First-principles data

orthorhombic Sc2HfP (space group Cmcm) by DFT-r2SCAN => V/N 20 A^3/atom
tetragonal LiLa2Ni4Si3 (space group P-4m2) by DFT-r2SCAN => V/N 16 A^3/atom
orthorhombic Mo3Ni (space group Cmmm) by DFT-r2SCAN => V/N 14 A^3/atom
TlCaBr3 (space group Cmcm) by r2SCAN+rVV10 => V/N 32 A^3/atom
rhombohedral PaSbH2 (space group R-3m) by DFT-r2SCAN => V/N 15 A^3/atom
rhombohedral PmCu3S3 (space group R-3) by DFT-r2SCAN => V/N 18 A^3/atom
triclinic Tl2GaVCl6 (space group P-1) by r2SCAN+U+rVV10 => V/N 27 A^3/atom
RbLi2F3 (space group I4/mmm) by DFT-r2SCAN => V/N 12 A^3/atom
hexagonal Zr2Mn3Ru (space group P63/mmc) by DFT-r2SCAN => V/N 16 A^3/atom
orthorhombic Mn2Pd3Pt7 (space group Fmmm) by DFT-r2SCAN => V/N 15 A^3/atom
tetragonal PaPuO4 (space group I41/amd) by r2SCAN+U => V/N 14 A^3/atom
Au5Ge (space group Cmmm) by DFT-r2SCAN => V/N 18 A^3/atom
tetragonal VRh5Zn4 (space group P4/mmm) by DFT-r2SCAN => V/N 13 A^3/atom
ZrNiAl-type LaPtSn by DFT-r2SCAN => V/N 24 A^3/atom [experiment: LaPtSn (Pnma): volume = 23.63 Å³/atom (diffraction)]
RbMn3FeO8 (space group Cm) by r2SCAN+U => V/N 11 A^3/atom
monoclinic Y4MgSe7 (space group Cm) by r2SCAN+rVV10 => V/N 25 A^3/atom
triclinic YO2 (space group P-1) by DFT-r2SCAN => V/N 14 A^3/atom [experiment: YO2 (P21/c): volume = 17.16 Å³/atom (diffraction)]
orthorhombic La2Ni3Ga5 (space group Ibam) by DFT-r2SCAN => V/N 18 A^3/atom
tetragonal Y4Al (space group I4/m) by DFT-r2SCAN => V/N 30 A^3/atom
orthorhombic CeBC (space group P212121) by DFT-r2SCAN => V/N 14 A^3/atom
tetragonal LaPd5Ag2 (space group I4/mmm) by DFT-r2SCAN => V/N 17 A^3/atom
monoclinic AmOBr3 (space group C2/m) by r2SCAN+rVV10 => V/N 27 A^3/atom
tetragonal SrRh2Ga2 (space group P4/nmm) by DFT-r2SCAN => V/N 19 A^3/atom
monoclinic K4Ac3CdO8 (space group C2/m) by DFT-r2SCAN => V/N 19 A^3/atom